DFT results

Task: estimate the PET-MAD-S 1.6+D3(BJ) (machine-learned potential) result for InGaNAs (P3m1, trigonal).
Answer: E_f -0.17 eV atom⁻¹

Q: What does r²SCAN give for ScBN₂ (P6̄m2, hexagonal) (on the lattice of AlBN2)?
A: The mean density of states in a window of roughly ±0.2 eV centred on EF is 0.412 states/eV per atom and the Fermi velocity averaged over the Fermi surface is 2.533 10⁵ m/s.

Task: estimate the GGA-PBEsol result for wurtzite AlN (P63mc) (+1.5% biaxial strain in the (0001) plane).
Answer: static k value 9.0
Measurements on unstrained AlN (wurtzite, P63mc) find a static permittivity of 9.14.

Task: estimate the LDA result for InBNP (P6̄m2, hexagonal).
Answer: atomic volume 16.7 Å^3/atom

Q: What does GW (G₀W₀@PBEsol) give for rhombohedral LaOF (R-3m)?
A: The calculated minimum vertical band gap is 6.877 eV.

Task: estimate the r2SCAN+D3(BJ) result for Te₅Se₇ (P1, triclinic) (-1% biaxial strain in the (001) plane) (remark: doubtful: it relaxed to a cell whose proportions differ from the given one's by over 8%).
Answer: energy difference ΔE with respect to the unstrained lattice 0.771 meV/atom and average in-plane normal stress (+ tensile, − compressive) -0.404 GPa

Task: estimate the revPBE result for potassium niobium oxide (KNbO₃) (Amm2, orthorhombic) (started as Pm).
Answer: E_f -2.45 eV atom⁻¹
In the lab, KNbO3 (Amm2) shows a formation enthalpy of -1336 kJ/mol, or -2.769 eV/atom (orthorhombic perovskite, powder, 298 K, oxide melt solution calorimetry with thermochemical cycle).

Q: What does PBE+D3(BJ) give for ordered NbS₀.₅Se₁.₅ (P3m1, trigonal)?
A: The atomic volume is 20.6 Å^3/atom.

Q: What does r²SCAN give for Ag₂Cu₃InSn₂ (Pm, monoclinic) (+4.5% shear strain between [001] and [010])?
A: The mean density of states in a window of roughly ±0.2 eV centred on EF is 0.318 states/eV per atom, the energy difference ΔE with respect to the unstrained lattice is 3.152 meV/atom and the τ_shear is 1.197 GPa.

Q: What does SCAN give for ordered MgS₀.₅Se₀.₂₅Te₀.₂₅ (P3m1, trigonal)?
A: The calculated minimum vertical band gap is 1.926 eV.

Q: What does PBE0+D3(BJ) give for Sr₂SnTiO₆ (I4/m, tetragonal)?
A: The calculated minimum vertical band gap is 5.479 eV.

Task: estimate the r2SCAN+rVV10 result for Ni₆SiSe₂ (I4mm, tetragonal) (remark: doubtful: it includes the strain energy of another functional's geometry).
Answer: E_f -0.34 eV atom⁻¹

Task: estimate the GGA-PBEsol result for a sheet of TiWS2Se2.
Answer: E_f -0.86 eV atom⁻¹

Q: What does r²SCAN give for NiPbC (F4̄3m, cubic)?
A: The lowest zone-centre optic mode frequency (negative when imaginary) is -183.2 cm-1.

Task: estimate the EAM (force field) result for L10 NiFe (P4/mmm) (+2% uniaxial strain along [001]) (remark: without LO-TO splitting).
Answer: highest phonon wavenumber at q = 0 (without LO–TO splitting) 289 cm-1

Task: estimate the GGA-PBE result for a sheet of ReMoS2Se2 (+1.5% biaxial strain in its plane).
Answer: calculated Eg 0.00 eV

Task: estimate the LDA result for Hg₂Ge (Fm3̄m, cubic).
Answer: E_f 0.18 eV atom⁻¹

Task: estimate the HSE result for Co2TiWO8 (Amm2) (remark: not the ground state).
Answer: largest single-site spin moment (m_max) 2.956 Bohr magnetons

Q: What does MACE-MPA-0 (machine-learned potential) give for Bi₂RuAlO₆ (I4/m, tetragonal)?
A: The lowest zone-centre optic mode frequency (negative when imaginary) is -162.3 cm-1.

Q: What does RPBE give for ordered Mg₀.₅Zn₀.₅O (I4₁/amd, tetragonal)?
A: The calculated Eg is 2.03 eV.
In the lab, Mg0.5Zn0.5O (alloy, P63mc) shows a band gap of 4.5 eV (film).

Q: What does GGA-PBE give for Cr₄Zr₄Si₇ (I4/mmm, tetragonal)?
A: The lattice parameter a is 13.34 Å and the cell parameter along the c axis is 5.065 Å.

Task: estimate the GGA-PBEsol result for LuIn₂Ge (P4/mmm, tetragonal).
Answer: θD from elastic constants 217.8 K

Task: estimate the PET-MAD-S 1.6 (machine-learned potential) result for cubic strontium hafnium oxide (Pm3̄m, cubic).
Answer: isotropic shear modulus μ (Hill approximation) 106.2 GPa, E_Hill 262.8 GPa, C11 362.7 GPa, C12 69.18 GPa, C44 85.32 GPa and VRH Poisson's ratio 0.238
In experiments on SrHfO3 (orthorhombic perovskite, Pnma), the shear modulus is 87.9 GPa (ceramic, 298 K, 91% dense, ultrasonic pulse-echo). In experiments on SrHfO3 (perovskite, Pnma), the Young's modulus is 220 GPa (polycrystal, 91% dense).

Task: estimate the r²SCAN result for a sheet of PtTe2 (+2.25% uniaxial strain along a shortest lattice vector) (remark: doubtful).
Answer: average electron effective mass 0.39 m₀

Q: What does GFN1-xTB (tight binding) give for ordered Si₀.₅Sn₀.₅ (P6₃mc, hexagonal) (at 2 GPa)?
A: The enthalpy difference with respect to the I4̄m2 structure is 400.6 meV/atom.

Q: What does GGA-PBEsol give for rock-salt hafnium mononitride?
A: The mean density of states in a window of roughly ±0.2 eV centred on EF is 0.298 states/eV per atom, the Fermi velocity averaged over the Fermi surface is 11.06 10⁵ m/s, the E_Hill is 433.0 GPa, the C12 is 112.3 GPa and the C44 is 126.3 GPa.
In the lab, HfN (Fm-3m) shows a Young's modulus of 420 GPa (ceramic, 298 K, stoichiometric, porosity unknown), a C12 of 119 GPa (rock salt) and a C44 of 150 GPa (rock salt).

Q: What does EAM (force field) give for Cu₂Co₃ (P3̄m1, trigonal)?
A: The lowest zone-centre optic mode frequency (negative when imaginary) is 85.28 cm-1.

Task: estimate the HSE06@PBE result for Ga₃As₂Sb (Imm2, orthorhombic) (-2% biaxial strain in the (100) plane).
Answer: calculated minimum vertical band gap 0.906 eV

Q: What does r²SCAN give for cubic PbVO₃ (Pm3̄m, cubic) (spins alternating (111) planes)?
A: The net magnetization is 0.00 μB/atom.

Q: What does GGA-PBE give for ordered MoS₁.₇₅Se₀.₂₅ (Cm, monoclinic)?
A: The hole eff. mass (directional harmonic avg.) is 0.728 m₀.

Task: estimate the LDA result for PbSi₅ (P1̄, triclinic).
Answer: ρ_calc 4.323 g/cc, average distance from each atom to its closest neighbor 2.377 Å, lattice parameter a 3.945 Å, b lattice parameter 6.551 Å, cell parameter along the c axis 10.52 Å and average nearest-neighbor distance at the 4-coordinate Pb site 2.634 Å

Task: estimate the SevenNet-0 (machine-learned potential) result for SrVBi2 (I4/mmm) (-1.5% biaxial strain in the (001) plane).
Answer: atomic volume 29.5 Å^3/atom